| Compound | Space group | Case | Method | Remark | Result | experiment |
|---|---|---|---|---|---|---|
| tetragonal FeTe | P4/nmm | - | r²SCAN+D3 | D3 may have made this false | calculated VBM–CBM gap 0.5 eV | - |
| CaGa2O4 | Pna21 | - | revPBE | - | static relative permittivity 12 | CaGa2O4 (phase not stated): static permittivity = 10.6 (ceramic, at microwave frequency, sintered at 1275 C) |
| AuI | P4₂/ncm | - | PBE | - | a-axis length 4.641 Å; unit cell dimension c 14.664 Å | a = 4.35, c = 13.73 Å (diffraction) |
| LuAu₂ | I4/mmm | - | PBE | - | a-axis length 3.684 Å; unit cell dimension c 8.982 Å | a = 3.623, c = 8.875 Å (MoSi2 type) |
| rock-salt CaSe | - | - | r2SCAN | without LO-TO splitting | top zone-centre optical mode 179 cm-1 | highest zone-centre phonon = 168 cm⁻¹ (single crystal, infrared reflection) |
| paraelectric SbSI | Pnma | geometry from r2SCAN plus rVV10 nonlocal correlation | r²SCAN with spin-orbit coupling, by independent particles and with the shift to HSE06's gap | - | high-frequency dielectric constant ε∞ 9.68 | SbSI (phase not stated): electronic permittivity = 10 (along c, 295 K) |
| laurite (RuS₂) | - | - | HSE06 | - | calculated Eg (direct) 2.40 eV | smallest direct gap = 1.85 eV |
| EuZn₂P₂ | P3̄m1 | - | r²SCANh | - | net magnetization 1.4 Bohr magnetons per atom | saturation moment per atom = 1.36 μB (trigonal CaAl2Si2-type, single crystal, 2 K, SQUID magnetisation isotherm) |
| ZrB12 | Fm-3m | - | PBE+D3 | - | B0 242 GPa | bulk modulus = 234 GPa (from elastic constants measured at low temperature) |
| Be₃Al₂Si₆O₁₈ | P6/mcc | - | SCAN | - | V/N 12 A^3/atom | volume = 11.64 Å³/atom (diffraction) |
| ilmenite MgTiO₃ | - | - | r²SCAN+D4 | - | V/N 10 A^3/atom | volume = 10.25 Å³/atom (diffraction) |
| hcp Cd | - | - | B3LYP | - | B0 32 GPa | bulk modulus = 46.7 GPa (hcp) |